crystal, symmetry, system, theory, remark, result, expt.
2H-WSSe, P63mc, -, DFT (LDA), -, mean electron mass 0.46 m_e, -
ordered Zr₀.₅Ti₀.₅C, No. 123, -, DFT-PBE, -, density of states within about 0.2 eV of the Fermi level 0.158 states/eV per atom; mean Fermi velocity 5.001 10⁵ m/s; shear modulus (Hill average) 164.7 GPa; Young's modulus (Hill average) 398.2 GPa; elastic constant C11 442.0 GPa; elastic constant C12 133.4 GPa, -
magnesium lanthanum lutetium sulfide MgLaLuS₄, No. 107, -, r2SCAN+rVV10, -, mean electron mass 0.52 m_e, -
zincblende aluminum nitride, -, +1.5% isotropic strain within the (111) plane, DFT-PBE, -, volume 10.9 Å³/atom, unstrained AlN (P63mc): volume 10.43 Å³/atom (diffraction)
ordered Sc₀.₅Ga₀.₅BN₂, No. 111, -, PET-OMat-S (machine-learned potential), -, elastic constant C44 13.56 GPa; Poisson's ratio (Hill average) 0.396; longitudinal speed of sound in a polycrystal 8.027 km/s; transverse speed of sound in a polycrystal 3.337 km/s; elastic Debye temperature 537.3 K, -
intermetallic IrCu₃, No. 25, -, MACE-MPA-0 (machine-learned potential), -, bulk modulus 176 GPa, -
hafnium zirconium tin oxide Hf₂ZrSnO₈, No. 65, -, DFT-PBE, -, longest distance from Zr to its first shell of neighbours 2.119 Å, -
cubic LN, -, -, DFT-PBEsol, -, lowest optical phonon at the zone centre (negative if imaginary) -244.9 cm⁻¹, -
KCoF3, P4/mmm, -, DFT-r2SCAN, -, volume 13.1 Å³/atom, KCoF3 (Pm-3m): volume 13.49 Å³/atom (diffraction)
lanthanum iron gold silicide La₂Fe₃AuSi₄, No. 115, -, DFT (LDA), not the ground state, energy of formation -0.67 eV/atom, -
GaSe, -, "sheet, +1.5% uniaxial strain along a shortest lattice vector, other dimensions held", DFT-PBEsol, -, mean electron mass 0.15 m_e, -
WZ gallium(III) arsenide, -, -, GFN1-xTB (tight binding), -, volume 24.1 Å³/atom, GaAs (F-43m): volume 22.59 Å³/atom (diffraction)